DFT results

TM gives MoZn4 intermetallic [Im-3m, cubic] a net magnetization of 0.3 μ_B/atom.
DFT (PBEsol) gives Zr2Co2Ag intermetallic [Immm, orthorhombic] (biaxial ε∥ = +0.75%, (001) plane) a net magnetization of 0.1 μ_B/atom.
DFT (r2SCAN) gives the nickel oxide NiO [R-3m, rhombohedral] (-2% axial strain in the [1-100] direction) a net magnetization of 0.0 μ_B/atom.
DFT (r2SCAN) gives HfMnAu4 intermetallic [C2/m, monoclinic] (shear strain of +4.5% between the [010] and [100] directions) a net magnetization of 0.7 μ_B/atom.
hybrid DFT (HSE06) gives L12 Pt3Mn (biaxial ε∥ = +2%, (111) plane) a net magnetization of 1.3 μ_B/atom. In the lab, unstrained Pt3Mn (Cu3Au type, Pm-3m) shows a saturation moment per atom of 1.01 μB (0 K, ordered state).
vdW-DF-cx gives FeIn2 intermetallic [Fmmm, orthorhombic] (in the FeSn2 lattice) a net magnetization of 0.0 μ_B/atom.
DFT (LDA) predicts that La2AlNiO6 [C2/m] has a net magnetization of 0.1 μ_B/atom.
r²SCAN-L predicts that TaMnIrNi [Pmmm] has a net magnetization of 0.7 μ_B/atom.
BEEF-vdW gives τ-MnAl [P4/mmm] (-0.5% uniaxial strain along [100]) a net magnetization of 1.2 μ_B/atom.
DFT (LDA) predicts that PdNi5 intermetallic [P-6m2, hexagonal] has a net magnetization of 0.6 μ_B/atom.
r²SCAN+SOC gives perovskite FeSrO3 (+3% axial strain in the [001] direction) a net magnetization of 0.8 μ_B/atom. As measured, unstrained FeSrO3 (Pm-3m) has a saturation moment per atom of 0.7 μB (in a saturating field, 4 K, pulsed-field magnetization along [111]).
DFT (PBEsol) predicts that Ni5Ge [C2/m] has a net magnetization of 0.1 μ_B/atom.